Heusler TiCo$_{2}$Al | DFT (r2SCAN) | N(E) within ~0.4 eV of E$_{F}$: 0.351 states/eV per atom | DOS spin polarization near E$_{F}$: 83.91 % | largest local spin magnetic moment μ$_{spin}$: 0.816 μB [expt.: ordered moment 0.35 μB (for Co)]
tetragonal IrCoSi in P4/nmm, Ru$_{\mathrm{Ir}}$ center, on 1 of 8 sublattice sites | HLE17 (remark: doubtful: a missing or small moment may come from starting with too little spin, or none) | N(E) within ~0.4 eV of E$_{F}$: 1.094 states/eV per atom
orthorhombic CaGa$_{2}$Al in Pnma, neutral Ga$_{\mathrm{Al}}$ center, cell size N$_{atoms}$ = 32 | HISS | N(E) within ~0.4 eV of E$_{F}$: 0.240 states/eV per atom
trigonal NbS in P$\bar{3}$m1, O$_{\mathrm{S}}$ center, on 1 of 18 sublattice sites | hybrid DFT (HSE06) | N(E) within ~0.4 eV of E$_{F}$: 0.485 states/eV per atom
hexagonal MgCu$_{6}$Al in P$\bar{6}$m2, neutral C$_{\mathrm{i}}$ center, cell size N$_{atoms}$ = 24 | DFT (PBEsol) | N(E) within ~0.4 eV of E$_{F}$: 0.283 states/eV per atom
cubic PdNi$_{4}$In in F$\bar{4}$3m | SCAN | N(E) within ~0.4 eV of E$_{F}$: 1.065 states/eV per atom
trigonal Zr$_{3}$Ir$_{2}$RhAl$_{3}$ in P31m | DFT (r2SCAN) | N(E) within ~0.4 eV of E$_{F}$: 0.536 states/eV per atom
HgSb2 in P-3m1, Bi substituting for Sb, 5.56% Bi | DFT (PBEsol) | N(E) within ~0.4 eV of E$_{F}$: 0.402 states/eV per atom
tetragonal ordered Zr$_{2}$Ga$_{0.5}$Al$_{0.5}$ in P4/mcc, neutral V$_{\mathrm{Ga}}$ center, cell size N$_{atoms}$ = 24 | DFT (r2SCAN) | N(E) within ~0.4 eV of E$_{F}$: 1.018 states/eV per atom
orthorhombic MoRh$_{2}$ in Pnma | BEEF-vdW | N(E) within ~0.4 eV of E$_{F}$: 0.717 states/eV per atom
tetragonal AgAl$_{5}$ in P4/mmm, Ga$_{\mathrm{Al}}$ center (site 1 of 3), on 1 of 20 sublattice sites | DFT (PBEsol) | N(E) within ~0.4 eV of E$_{F}$: 0.370 states/eV per atom
ScNbGe in I4/mmm, neutral Sc vacancy, 30-atom cell | DFT (PBEsol) | N(E) within ~0.4 eV of E$_{F}$: 0.808 states/eV per atom
monoclinic Sc$_{8}$FeCu$_{2}$ in C2/m | DFT (PBEsol) | N(E) within ~0.4 eV of E$_{F}$: 0.844 states/eV per atom
orthorhombic Mo$_{4}$NiCuAl$_{10}$ in Pmmm, neutral Mo$_{\mathrm{Al}}$ center (next to 8 Al and 4 Mo), cell size N$_{atoms}$ = 32 | DFT (PBEsol) | N(E) within ~0.4 eV of E$_{F}$: 0.468 states/eV per atom
orthorhombic La$_{3}$IrAu in Cmcm | optB88-vdW | N(E) within ~0.4 eV of E$_{F}$: 0.973 states/eV per atom
Mg3Y3PtGa2 in P31m, neutral Y vacancy, 27-atom cell | DFT (PBEsol) | N(E) within ~0.4 eV of E$_{F}$: 0.772 states/eV per atom
La3PdIn11 in P4/mmm, neutral In vacancy (site 3 of 4), 30-atom cell | BEEF-vdW | N(E) within ~0.4 eV of E$_{F}$: 0.508 states/eV per atom
orthorhombic Nb$_{3}$HfV$_{2}$GeSi$_{2}$ in Amm2 | DFT (r2SCAN) | N(E) within ~0.4 eV of E$_{F}$: 0.529 states/eV per atom | DOS spin polarization near E$_{F}$: 28.86 % | largest local spin magnetic moment μ$_{spin}$: 1.392 μB | mixing energy relative to Nb$_{3}$Hf$_{3}$GeSi$_{2}$ and Nb$_{3}$V$_{3}$GeSi$_{2}$ in the P$\bar{6}$2m structure: 39.91 meV per atom
Sc10Ge3Te3 in P-62m, Zr substituting for Sc (next to 3 Ge, 10 Sc and 2 Te), 1 in 20 | DFT (r2SCAN) | N(E) within ~0.4 eV of E$_{F}$: 0.727 states/eV per atom
Ir3Co5 in I4/mmm, Fe substituting for Co (next to 8 Co and 4 Ir), 1 in 20 | DFT (PBEsol) | N(E) within ~0.4 eV of E$_{F}$: 1.389 states/eV per atom | DOS spin polarization near E$_{F}$: -8.42 % | M$_{tot}$ per cell: 27.78 μB | largest local spin magnetic moment μ$_{spin}$: 2.641 μB
orthorhombic Sc$_{4}$Sb$_{3}$Se in Cmmm, Sn$_{\mathrm{Sb}}$ center (site 1 of 2), on 1 of 12 sublattice sites | DFT (r2SCAN) | N(E) within ~0.4 eV of E$_{F}$: 0.292 states/eV per atom
tetragonal NbCuIn$_{2}$ in P4/mmm, neutral In$_{\mathrm{Nb}}$ center, cell size N$_{atoms}$ = 32 | DFT (r2SCAN) | N(E) within ~0.4 eV of E$_{F}$: 0.363 states/eV per atom
hexagonal VB$_{2}$, La$_{\mathrm{V}}$ center, on 1 of 8 sublattice sites | optPBE-vdW | N(E) within ~0.4 eV of E$_{F}$: 0.515 states/eV per atom
rhombohedral AgNi$_{3}$PdSn in R3m | DFT (r2SCAN) | N(E) within ~0.4 eV of E$_{F}$: 1.021 states/eV per atom